Computed values

[r2SCAN meta-GGA] Hf3Zr2N5 (space group Immm), C substituting for N (site 3 of 3), 10% C: length of lattice vector a = 3.220 Å, b-axis length = 4.558 Å, lattice parameter c = 16.11 Å, ⟨dNN⟩ (dopant site, 6-fold coordination) = 2.257 Å, volume change per atom = 0.880 %
[GGA-PBEsol] CuAlGeSe4 (space group I-4), Zn dopant on an Al site (ZnAl), 1 in every 5 substituted: length of lattice vector a = 5.435 Å, lattice parameter c = 10.71 Å, ⟨dNN⟩ (dopant site, 4-fold coordination) = 2.441 Å, volume change per atom = -0.535 %
[PBE+D3(BJ)] W2SSe3 (space group Pmn21), Sb substituting for Se (site 1 of 3), 8.33% Sb: length of lattice vector a = 3.254 Å, lattice parameter c = 5.642 Å, ⟨dNN⟩ (dopant site, 3-fold coordination) = 2.754 Å, volume change per atom = 0.924 %
[GGA-PBE] ScInO3 (space group R32): length of lattice vector a = 5.457 Å, lattice parameter c = 14.65 Å
[r²SCAN+D3(BJ)] Zr2TiSe6 (space group C2/m), Ta dopant on a Zr site (TaZr), 1 in every 6 substituted: length of lattice vector a = 13.82 Å, b-axis length = 3.675 Å, lattice parameter c = 8.824 Å, ⟨dNN⟩ (dopant site, 6-fold coordination) = 2.592 Å, volume change per atom = -1.771 %
[GGA-PBE] RbLi6BiO6 (space group R-3m): length of lattice vector a = 8.565 Å, lattice parameter c = 7.421 Å
[GGA-PBE] LaPd2Ge2 (space group I4/mmm): length of lattice vector a = 4.410 Å, lattice parameter c = 10.20 Å, calculated density = 8.326 g/cm3, mean nearest-neighbor separation = 2.708 Å, separation of the closest pair of atoms = 2.536 Å; vs experimental value: a = 4.338, c = 10.063 Å (CeAl2Ga2 type)
[GGA-PBEsol] ordered Ta0.5Nb0.5P (space group Pc): length of lattice vector a = 4.690 Å, b-axis length = 4.690 Å, lattice parameter c = 6.113 Å, calculated density = 8.981 g/cm3, mean nearest-neighbor separation = 2.513 Å, β (conventional cell) = 112.6 °
[GGA-PBE] ordered Hf0.5Ti0.5Si2 (space group Amm2), biaxially strained by -2.4% in the ordered crystal's own (010) plane: length of lattice vector a = 3.530 Å, b-axis length = 3.676 Å, lattice parameter c = 13.79 Å
[GGA-PBE] germanium selenide, nanosheet: length of lattice vector a = 3.976 Å, b-axis length = 4.252 Å, z_max − z_min of the atomic positions = 2.620 Å
[GGA-PBEsol] CoCuSi2 (space group Pmc2_1): length of lattice vector a = 3.375 Å, b-axis length = 5.647 Å, lattice parameter c = 5.144 Å, calculated density = 6.051 g/cm3, mean nearest-neighbor separation = 2.283 Å, separation of the closest pair of atoms = 2.247 Å
[GGA-PBE] HfZrO4 (space group P21/m): length of lattice vector a = 5.247 Å, b-axis length = 3.609 Å, lattice parameter c = 7.216 Å, calculated density = 8.111 g/cm3, mean nearest-neighbor separation = 2.074 Å, β (conventional cell) = 90.04 °
[r2SCAN meta-GGA] Au3Ag4In5 (space group Cm): length of lattice vector a = 9.568 Å, b-axis length = 5.711 Å, lattice parameter c = 9.525 Å, calculated density = 10.86 g/cm3, mean nearest-neighbor separation = 2.802 Å, β (conventional cell) = 110.2 °
[PBE+D3(BJ)] 3R-tungsten disulfide (space group R3m): length of lattice vector a = 3.157 Å, lattice parameter c = 18.12 Å, calculated density = 7.894 g/cm3, mean nearest-neighbor separation = 2.407 Å, average spacing between neighboring layers = 6.041 Å; vs experimental value: a = 3.158, c = 18.49 Å (3R), density = 7.73 g/cm³ (3R)
[GGA-PBE] Ge2SiN4 (space group Cc): length of lattice vector a = 6.788 Å, b-axis length = 9.527 Å, lattice parameter c = 5.835 Å, calculated density = 4.955 g/cm3, mean nearest-neighbor separation = 1.794 Å, β (conventional cell) = 125.4 °
[PBE+D3(BJ)] Sb6Se4Te5 (space group P1): length of lattice vector a = 4.161 Å, b-axis length = 10.09 Å, lattice parameter c = 11.00 Å
[PBE+D3(BJ)] MoVS2Se2 (space group P-6m2): length of lattice vector a = 3.217 Å, lattice parameter c = 12.01 Å
[DFT-LDA] NaCl-type lanthanum monoselenide: length of lattice vector a = 5.978 Å, calculated density = 6.775 g/cm3, mean nearest-neighbor separation = 2.989 Å, separation of the closest pair of atoms = 2.989 Å; vs experimental value: a = 6.067 Å (NaCl type (B1), powder, synchrotron x-ray diffraction)
[GGA-PBEsol] K2TaNbO6 (space group Pm): length of lattice vector a = 3.978 Å, b-axis length = 7.958 Å, lattice parameter c = 4.018 Å
[GGA-PBEsol] hexagonal-diamond germanium (space group P6_3/mmc), biaxially strained by +2.4% in the (0001) plane: length of lattice vector a = 4.102 Å, lattice parameter c = 6.559 Å; vs experimental value: Ge (P63/mmc): a = 3.986, c = 6.577 Å (nanostructure, synchrotron X-ray diffraction)
[GGA-PBE] Cd4SSeTe2 (space group Pmm2): length of lattice vector a = 4.491 Å, b-axis length = 8.990 Å, lattice parameter c = 6.320 Å, calculated density = 5.309 g/cm3, mean nearest-neighbor separation = 2.689 Å, average distance from Cd to its 4 nearest neighbors = 2.750 Å
[PBE+D3(BJ)] Sn3S4Se2 (space group P-3m1), Br dopant on a Se site (BrSe), 1 in every 8 substituted: length of lattice vector a = 3.731 Å, lattice parameter c = 17.81 Å, ⟨dNN⟩ (dopant site, 3-fold coordination) = 2.878 Å, volume change per atom = 0.670 %
[GGA-PBE] MgEu (space group Pm-3m): length of lattice vector a = 4.000 Å, calculated density = 4.574 g/cm3, mean nearest-neighbor separation = 3.464 Å, separation of the closest pair of atoms = 3.464 Å
[GGA-PBE] C14 HfAl2 (space group P6_3/mmc): length of lattice vector a = 5.251 Å, lattice parameter c = 8.719 Å, calculated density = 7.417 g/cm3, mean nearest-neighbor separation = 2.755 Å, separation of the closest pair of atoms = 2.563 Å; vs experimental value: a = 5.23, c = 8.651 Å (Zn2Mg type), density = 7.532 g/cm³ (X-ray)
[GGA-PBEsol] TaTi3Si4 (space group Pmmm), Hf substituting for Ti (site 2 of 3), 8.33% Hf: length of lattice vector a = 3.586 Å, b-axis length = 4.330 Å, lattice parameter c = 7.551 Å, ⟨dNN⟩ (dopant site, 12-fold coordination) = 2.811 Å, volume change per atom = 1.176 %
[GGA-PBE] LiCa2Mg (space group Fm-3m), Sr dopant on a Ca site (SrCa), 1 in every 16 substituted: length of lattice vector a = 7.982 Å, ⟨dNN⟩ (dopant site, 8-fold coordination) = 3.524 Å, volume change per atom = 1.094 %
[GGA-PBEsol] Ta2W2Mo (space group R3m), Ag dopant on a Mo site (AgMo), 1 in every 7 substituted: length of lattice vector a = 4.524 Å, lattice parameter c = 13.81 Å, ⟨dNN⟩ (dopant site, 8-fold coordination) = 2.788 Å, volume change per atom = 0.398 %
[GGA-PBE] Na6Sn2S7 (space group C2/c), Nb dopant on a Sn site (NbSn), 1 in every 4 substituted: length of lattice vector a = 9.510 Å, b-axis length = 10.72 Å, lattice parameter c = 15.49 Å, ⟨dNN⟩ (dopant site, 4-fold coordination) = 2.323 Å, volume change per atom = -0.263 %
[GGA-PBEsol] calcite-type vanadium borate (space group R-3c): length of lattice vector a = 4.602 Å, lattice parameter c = 14.38 Å; vs experimental value: a = 4.573, c = 14.32 Å (diffraction)
[GGA-PBEsol] silica (space group P1), Al dopant on a Si site (AlSi) (site 1 of 4), 1 in every 8 substituted: length of lattice vector a = 4.948 Å, b-axis length = 7.156 Å, lattice parameter c = 7.166 Å, ⟨dNN⟩ (dopant site, 4-fold coordination) = 1.744 Å, volume change per atom = 2.311 %
[GGA-PBE] BiSbSeTe2, sheet: length of lattice vector a = 4.277 Å, z_max − z_min of the atomic positions = 7.195 Å
[GGA-PBE] ordered Hf0.5Ti0.5N (space group P2/m): length of lattice vector a = 4.411 Å, b-axis length = 4.418 Å, lattice parameter c = 6.980 Å